Calculated properties

Formula, Symmetry, System, Theory, Remark, Result, expt.
rhombohedral MgGePAs, "R3m, rhombohedral", -, GGA-PBEsol, -, volume 24 Å³/atom, -
InGaSe2, -, "sheet, +1% biaxial strain in its plane", GGA-PBEsol, -, electron affinity 4.3 eV, -
trigonal TaWCN, "P3m1, trigonal", -, PET-OMat-S (machine-learned potential), -, shear modulus (Hill average) 228.1 GPa; Young's modulus (Hill average) 562.7 GPa; elastic constant C11 659.3 GPa; elastic constant C12 209.2 GPa; elastic constant C13 163.4 GPa; elastic constant C33 779.7 GPa, -
VSnSe4, -, "two-dimensional structure, in-plane uniaxial ε = +2%, ⊥ shortest lattice translation, other dimensions kept constant", WC, -, density of states within about 0.2 eV of the Fermi level 0.461 states/eV per atom, -
HfSiTe, P4/nmm, -, PBE+D3(BJ), -, lowest optical phonon at the zone centre (negative if imaginary) 72.01 cm⁻¹, -
vacancy-ordered double perovskite Cs2PdI6, -, uniaxial strain ∥ [110]: +1%, WC, -, theoretical band gap 0.0 eV, -
triclinic ordered Hf0.5Zr0.5Cl4, "P-1, triclinic", -3.6% equibiaxial strain in (100), HSE06@PBE, -, theoretical smallest direct gap 5.113 eV, -
trigonal Ge2V2Te5, "P-3m1, trigonal", "P-3m1 ordering, 0% unlike pairs", GGA-PBEsol, doubtful, density of states within about 0.4 eV of the Fermi level 0.784 states/eV per atom; spin polarisation near the Fermi level 64.12 %, -
orthorhombic Co3Ni5B4, "Amm2, orthorhombic", at 2 GPa, GGA-PBE, -, volume 9 Å³/atom, -
tetragonal ordered Zr0.5Ti0.5S2, "P-4m2, tetragonal", -, GGA-PBE, -, theoretical smallest direct gap 0.329 eV, -
rhombohedral ordered AlP0.75As0.25, "R3m, rhombohedral", +6.75% [1-100]/[0001] shear strain, GGA-PBE, -, mean distance to the nearest neighbour 2.385 Å; shortest distance from Al to its first shell of neighbours 2.379 Å; longest distance from Al to its first shell of neighbours 2.477 Å, -
rhombohedral La4HfZr2O12, "R-3, rhombohedral", uniaxial strain ∥ [11-20]: +1%, GGA-PBE, -, hole mass (harmonic mean over directions) 1.103 m_e, -
orthorhombic ordered K0.6Na0.4Cl, "Immm, orthorhombic", -, GGA-PBEsol, -, longest distance from Cl to its first shell of neighbours 3.121 Å, -
omega-phase Nb, -, -, GGA-PBEsol, -, density of states within about 0.2 eV of the Fermi level 0.923 states/eV per atom; mean Fermi velocity 4.653 10⁵ m/s; elastic constant C11 267.9 GPa; elastic constant C12 148.5 GPa; elastic constant C13 97.01 GPa; elastic constant C33 383.9 GPa, -
HfTa5C6, P-3m1, -, PET-OMAD-S (machine-learned potential), -, lowest optical phonon at the zone centre (negative if imaginary) 71.55 cm⁻¹, -
rhombohedral InGaCdO4, "R3m, rhombohedral", -, GGA-PBEsol, doubtful, mean electronic relative permittivity 5.368; long-wavelength refractive index (mean over directions) 2.317, -
rhombohedral TiCrCN, "R3m, rhombohedral", -, LAK, not the ground state; doubtful: it includes the strain energy of another functional's geometry, formation energy -0.8 eV/atom, -
ScTaInC, P-6m2, P-6m2 order with 0% unlike pairs, SCAN, doubtful: it includes the strain energy of another functional's geometry, formation energy -0.6 eV/atom, -
cubic Eu12Co6Pb, "Im-3, cubic", -, PBE+U, -, largest spin moment on one atom 6.840 μB, -
monoclinic Sn2Bi2Te5, "Cm, monoclinic", in the Ge2Bi2Te5 lattice, GGA-PBEsol, -, theoretical band gap 0.0 eV, -
ZnSiPBi, R3m, at 2 GPa, GGA-PBE, -, volume 24 Å³/atom, -
ZnSe, -, -, vdW-DF-C09, -, volume 22 Å³/atom, volume = 22.55 Å³/atom (diffraction)
rhombohedral LaZnFeO4, "R3m, rhombohedral", -, r2SCAN meta-GGA, -, largest spin moment on one atom 4.038 μB, -
cubic perovskite PbSnO3, Pm-3m, -, LAK, doubtful, hole mass (harmonic mean over directions) 1.450 m_e, -
rhombohedral ordered Ge0.6Si0.4, "R3m, rhombohedral", -, MACE-MPA-0 (machine-learned potential), -, volume 22 Å³/atom, -
rhombohedral ordered ZnSe0.5Te0.5, "R3m, rhombohedral", -, r2SCAN meta-GGA, without LO-TO splitting, highest zone-center phonon 210 cm-1, -
calcite-type ScBO3, -, -, HSEsol, -, theoretical smallest direct gap 6.329 eV, -
CaSi2, P4332, on the lattice of SrSi2, HSE06 hybrid DFT, -, theoretical band gap 0.0 eV, "unstrained CaSi2 (3-layer polytype, R-3m): band gap = 0 eV (metallic, no gap)"
WZrS4, -, two-dimensional structure, GGA-PBE, -, density of states within about 0.2 eV of the Fermi level 0.583 states/eV per atom, -
orthorhombic ordered Ge0.0625Si0.9375, "Amm2, orthorhombic", +1.5% equibiaxial strain in (010), PBE0@PBE, -, theoretical smallest direct gap 1.754 eV, -
orthorhombic Mg5ZnO6, "Cmmm, orthorhombic", -, GGA-PBEsol, -, theoretical smallest direct gap 3.804 eV, -
tetragonal NbMnN, "I4_1md, tetragonal", "under biaxial strain of +2% in the (001) plane, other dimensions fixed", GGA-PBEsol, -, "density of states within about 0.2 eV of the Fermi level 0.639 states/eV per atom; largest spin moment on one atom 2.207 μB; energy relative to the unstrained cell 15.38 meV/atom; mean in-plane stress, positive in tension 10.37 GPa", -